Calculations on TaOS [Cmmm] with GGA-PBE yield a cell volume per atom of 16 Å3/atom.
With r²SCAN, we obtain for tetragonal strontium mercury silicide (SrHg2Si2) [I4/mmm] a cell volume per atom of 23 Å3/atom.
Calculations on tetragonal potassium lanthanum tin oxide (KLaSn2O6) [P4/mmm] (+0.5% biaxial strain in the (001) plane) with GGA-PBE yield a cell volume per atom of 14 Å3/atom.
With GFN1-xTB (tight binding), we obtain for GeSi2N4 [Pm] (-1% biaxial strain in the (001) plane) a cell volume per atom of 12 Å3/atom.
With GFN1-xTB (tight binding), we obtain for cubic CdPt7 intermetallic [Fm-3m] a cell volume per atom of 17 Å3/atom.
Calculations on HfTiN2 [C2] with PET-MAD-S 1.6 (machine-learned potential) yield a cell volume per atom of 11 Å3/atom.
Calculations on orthorhombic HgTiO3 (mercury titanate) [Imma] with LDA yield a cell volume per atom of 11 Å3/atom.
Calculations on In4As3Sb [Amm2] with PET-MAD-S 1.6+D3(BJ) (machine-learned potential) yield a cell volume per atom of 30 Å3/atom.
Calculations on trigonal zirconium molybdenum nitride (ZrMoN2) [P-3m1] with GGA-PBEsol yield a cell volume per atom of 11 Å3/atom.
With PET-MAD-S 1.6 (machine-learned potential), we obtain for orthorhombic Pt2AgZn intermetallic [Pmmm] (-2% biaxial strain in the (100) plane) a cell volume per atom of 15 Å3/atom.
Calculations on InGa4AlN6 [P3m1] with GFN1-xTB (tight binding) yield a cell volume per atom of 14 Å3/atom.
With GGA-PBEsol, we obtain for KGdCo2O6 [P4/mmm] a cell volume per atom of 10 Å3/atom.
Calculations on orthorhombic gadolinium iron germanide (GdFe4Ge2) [Pnnm] with PBE+U yield a cell volume per atom of 15 Å3/atom.
In experiments on AgCuSe (Pmmn), the volume is 17.57 Å³/atom (diffraction). With GGA-PBEsol, we obtain for orthorhombic AgCuSe (silver copper selenide) [Cmcm] a cell volume per atom of 19 Å3/atom.
Experimentally, unstrained CuCl (P63mc) has a volume of 21.25 Å³/atom (diffraction). With GGA-PBE, we obtain for β-copper monochloride (-1.6% uniaxial strain along [1-100]) a cell volume per atom of 20 Å3/atom.
Calculations on Ta2VC3 [Immm] (+1.2% biaxial strain in the (100) plane) with GGA-PBEsol yield a cell volume per atom of 11 Å3/atom.
With r²SCAN, we obtain for monoclinic tantalum niobium nitride (Ta5NbN6) [Cm] (-0.5% biaxial strain in the (010) plane) a cell volume per atom of 11 Å3/atom.
Experimentally, unstrained BAs (F-43m) has a volume of 13.63 Å³/atom (diffraction). Calculations on cubic boron monoarsenide [F-43m] (-0.5% biaxial strain in the (001) plane) with GFN1-xTB (tight binding) yield a cell volume per atom of 13 Å3/atom.
With rev-vdW-DF2, we obtain for tetragonal Al2 As1 C1 Tl1 [P4mm] a cell volume per atom of 21 Å3/atom.
Calculations on orthorhombic IF3 (iodine(III) fluoride) [Cmc2_1] with PET-OMat-S+D3(BJ) (machine-learned potential) yield a cell volume per atom of 18 Å3/atom.
Calculations on orthorhombic AuCuSn2 intermetallic [Pmma] (+1.5% uniaxial strain along [010]) with SevenNet-0 (machine-learned potential) yield a cell volume per atom of 22 Å3/atom.
Experiment gives SiC (P3m1) at ambient pressure a volume of 10.35 Å³/atom (diffraction). Calculations on 14H-carborundum (at 7.5 GPa) with GGA-PBEsol yield a cell volume per atom of 10 Å3/atom.
With LDA, we obtain for tetragonal Pb4 S3 Sn1 Te2 [I4mm] (+3% biaxial strain in the (001) plane) a cell volume per atom of 29 Å3/atom.
With GGA-PBEsol, we obtain for tetragonal lanthanum scandium niobium oxide (LaScNb2O8) [I-4] (+3% uniaxial strain along [001]) a cell volume per atom of 12 Å3/atom.